Compound, Symmetry, Method, Volume [Å³ per atom], experiment
Fe4CoB2P, I4/mcm, r²SCAN, 9.5, -
Sr3TiO5, "Pmmn, orthorhombic", r²SCAN, 14.7, -
Zr4NiCu, "I422, tetragonal", r²SCAN, 18.6, -
SnTe5, "C2, monoclinic", r2SCAN+rVV10, 32.1, -
TlLaI, P4/nmm, HSE06+D3, 30.6, -
ScCrTeO6, "P-31c, trigonal", r²SCAN, 11.2, -
ScTi2N, "Cmmm, orthorhombic", r2SCAN+rVV10, 15.0, -
FeAsTe, "P21/c, monoclinic", r2SCAN+rVV10, 17.7, -
Pb2Mn2CrO9, "P-1, triclinic", r2SCAN+U, 13.1, volume 12.99 Å³/atom (diffraction)
Hf6O, "R-3, rhombohedral", r²SCAN, 19.4, -
titanium tritelluride, "P21/m, monoclinic", r2SCAN+D4, 27.5, -
CsTlCaO3, C2/c, r²SCAN, 18.6, -
Ba4Hf3O10, I4/mmm, PBE0, 15.4, -
Cs2MnTe2, "Ibam, orthorhombic", r2SCAN+rVV10, 42.8, volume 43.20 Å³/atom (diffraction)
SrNi2P4, "Fddd, orthorhombic", r²SCAN, 16.7, -
TiAsTe, Immm, r2SCAN+rVV10, 20.1, "volume 20.00 Å³/atom (153 K, diffraction)"
Bi2Ge2O7, "C2/m, monoclinic", HSE06, 14.9, -
SrBi2O6, "P-31m, trigonal", r²SCAN, 16.0, volume 15.77 Å³/atom (diffraction)
Tb6RhCd5, "Immm, orthorhombic", r²SCAN, 24.9, -
holmium aluminate, "Pnma, orthorhombic", HSE06, 10.0, volume 10.17 Å³/atom (diffraction)
Tm4BS3, Cmmm, r²SCAN, 19.7, -
ScSbS3, "Pnma, orthorhombic", r2SCAN+rVV10, 23.0, -
Li3Co2GaO6, "C2/m, monoclinic", r2SCAN+U, 8.2, -
RbSr(CO3)F, P-6m2, rev-vdW-DF2, 16.6, "volume 16.65 Å³/atom (293 K, diffraction)"
CaIrSn, Pnma, r2SCAN+rVV10, 21.5, -
Ba2Sb, "I4/mmm, tetragonal", r2SCAN+rVV10, 42.6, -
Ba3MnO5, "I4/mcm, tetragonal", r2SCAN+U, 17.3, -
CdSe, P63mc, r²SCAN, 28.8, -
ZrTi2Ge, "Cmcm, orthorhombic", PBEsol, 17.4, -
SrSi2, P6/mmm, r²SCAN, 22.7, SrSi2 (P4332): volume 23.04 Å³/atom (diffraction)
rock-salt scandium arsenide, -, r²SCAN, 20.5, volume 20.39 Å³/atom (diffraction)
Zr2MoIn, "P4/mmm, tetragonal", r²SCAN, 20.5, -